| Crystal | Space group | System | Theory | Remark | Result | experiment |
|---|---|---|---|---|---|---|
| YInGa2O6 | R3 | - | PBEsol0 | - | calculated band-gap energy 4.84 eV | - |
| RhPt | R-3m | -1.6% biaxial strain in the (0001) plane | r2SCAN | - | atomic volume 14.3 A^3/atom | - |
| O₆Pb₂SnTi | Amm2, #38 | - | PBEsol | doubtful | mh* (harmonic average over directions) 0.625 m₀ | - |
| Cl₃HgTl | Pm3̄m, #221 | - | PBE | without LO-TO splitting | highest Γ-point phonon frequency 216 cm^-1 | - |
| Ge₂O₈SiSn | Pmmm, #47 | - | SevenNet-l3i5 (machine-learned potential) | - | compression modulus 212 GPa | - |
| GeNiTi | F4̄3m, #216 | on the lattice of TiNiSn | PBEsol | - | maximum spin magnetic moment on a single atom 0.000 μB; Hill-averaged Poisson ratio 0.181; longitudinal acoustic velocity (polycrystalline average) 5.226 km s⁻¹; aggregate shear-wave velocity VS 3.261 km s⁻¹; elastic Debye temperature θD 417.3 K | - |
| CoCuLi₂O₃ | P4₂/mnm, #136 | - | r2SCAN | - | magnetic moment 0.29 μB per atom | - |
| Mg₂Y | P6/mmm, #191 | - | PET-MAD-S 1.6 (machine-learned potential) | without LO-TO splitting | highest Γ-point phonon frequency 246 cm^-1 | - |
| AsGa₃In₄P₆ | Cm, #8 | +2.25% shear strain between [010] and [100] | PBEsol | - | calculated band-gap energy 0.69 eV | - |
| Al₂NiRh | P4/mmm, #123 | -1.2% uniaxial strain along [001] | PBE | - | electronic density of states near the Fermi level (within about 0.2 eV) 0.450 states/eV per atom; average electron speed at the Fermi level 4.345 10⁵ m/s; strain energy Es 0.850 meV per atom; uniaxial stress (tension positive) -1.292 GPa | - |
| BaSn₂Zn₂ | P4/nmm, #129 | -1% biaxial strain in the (001) plane | PBE+D3(BJ) | doubtful | electronic density of states near the Fermi level (within about 0.2 eV) 0.214 states/eV per atom | - |
| nickel (Ni) | - | - | PBE | - | compression modulus 199 GPa | bulk modulus 188 GPa (fcc, 0 K) |
| Te2MoS9 | Cmmm | - | PET-MAD-S 1.6 (machine-learned potential) | without LO-TO splitting | highest Γ-point phonon frequency 423 cm^-1 | - |
| zinc-blende ZnS | F4̄3m, #216 | - | PBE | doubtful: it includes the strain energy of another functional's geometry | ΔE relative to R3m -2.14 meV per atom | - |
| STeW | - | two-dimensional structure | PBE0@PBE | doubtful | ionization energy 4.90 eV | - |
| TiMo3Co8 | P-4m2 | - | PET-OMat-S (machine-learned potential) | - | atomic volume 12.0 A^3/atom | - |
| MgCuZn | Imma | +3% uniaxial strain along [100] | PBEsol | - | atomic volume 15.0 A^3/atom | - |
| carbon (C) | R3̄, #148 | - | HSE06 | - | calculated direct band gap 6.029 eV | C (diamond, Fd-3m): smallest direct gap 7.4 eV (single crystal, 300 K, type IIa, optical) |
| In3P2As | Imm2 | - | PBEsol | - | aggregate shear-wave velocity VS 2.446 km s⁻¹; elastic Debye temperature θD 273.3 K | - |
| MoO₉W₂ | Cmmm, #65 | +2% biaxial strain in the (010) plane, other dimensions held | HSE06@PBE | - | calculated band-gap energy 1.78 eV | - |
| SnSi3 | P3 | - | PBE | - | mh* (harmonic average over directions) 0.189 m₀ | - |
| In2O3 | Pbca | -1.5% biaxial strain in the (001) plane | PET-MAD-S 1.6 (machine-learned potential) | - | atomic volume 12.3 A^3/atom | unstrained In2O3 (R-3c): volume 12.61 Å³/atom (diffraction) |
| CdH₄MgO₄ | - | two-dimensional structure, +2% biaxial strain in its plane | PBE | - | electron affinity 1.48 eV | - |
| Ni₄O₅Zn | Immm, #71 | - | PBEsol | - | atomic volume 9.0 A^3/atom | - |